MoFe3 (#221) / PBEsol / mean atomic volume: 11.3 Å³ per atom
Hf3ZrO8 (#38), +1% (001) biaxial strain / r2SCAN+D3(BJ)-ATM / theoretical Eg: 4.79 eV
RhNiZnGa (#216), +3.6% (110) biaxial strain / HSE06 / theoretical Eg: 0.00 eV
C52H32N6 (#2), pressure: 1 GPa / r2SCAN+D3(BJ) (remark: doubtful: the cell isn't fully relaxed) / mean atomic volume: 9.4 Å³ per atom [measured: C52H32N6 (P-1) at ambient pressure: volume 10.63 Å³/atom (295 K, diffraction)]
CrAg3 (#139) / HSE06 / total magnetic moment per atom: 0.00 μB/atom
Co2Ag2Sn3 (#38) / PET-OMat-S (machine-learned potential) / lowest ω_opt(Γ) (< 0 if imaginary): -50.37 cm^-1
KCdBiBr6 (#149) / HSE06 / theoretical Eg: 4.36 eV
OsIn2 (#70) / PET-OMAD-S (machine-learned potential) (remark: without LO-TO splitting) / ω_max(Γ): 225 cm^-1
Ag4IrNiAl6 (#99) / SevenNet-l3i5 (machine-learned potential) (remark: without LO-TO splitting) / ω_max(Γ): 378 cm^-1
Zn2Sn2As3P (C2) / PBEsol / mean atomic volume: 24.3 Å³ per atom
Ga2AlB2P5 (#160), +1% uniaxial strain parallel to [0001] / PET-OMAD-S (machine-learned potential) / mean atomic volume: 16.6 Å³ per atom
ErCuO3 (#167) / HSE06 (remark: not the ground state) / theoretical Eg: 0.00 eV